tetragonal K₂Li₂SeTe (space group P4mm), -1.2% uniaxial strain along [110] | PET-OMat-S (machine-learned potential) | volume 28 Å³ per atom
rhombohedral Ca₂LaP₂ (space group R-3m) | rVV10 | volume 32 Å³ per atom
cubic magnesium indium selenide (space group Fd-3m) | DFT (r2SCAN) | volume 26 Å³ per atom
orthorhombic Mg₂Cd₃S₄Se (space group Imm2), +0.75% biaxial strain in the (001) plane | r2SCAN-L | volume 25 Å³ per atom
monoclinic Zn₂Sn₂Bi₃As (space group C2) | DFT-PBEsol | volume 32 Å³ per atom
rocksalt gallium mononitride (space group Fm-3m), -1% uniaxial strain along [001] | DFT-PBEsol | volume 9 Å³ per atom [measured: unstrained GaN (P63mc): volume = 11.52 Å³/atom (diffraction)]
orthorhombic HgZnSTe (space group I2₁2₁2₁), -0.75% uniaxial strain along [001] | PET-MAD-S 1.6+D3(BJ) (machine-learned potential) | volume 26 Å³ per atom
cubic Cs₂NaIrCl₆ (space group Fm-3m), +0.8% uniaxial strain along [110] | vdW-DF3-opt2 | volume 27 Å³ per atom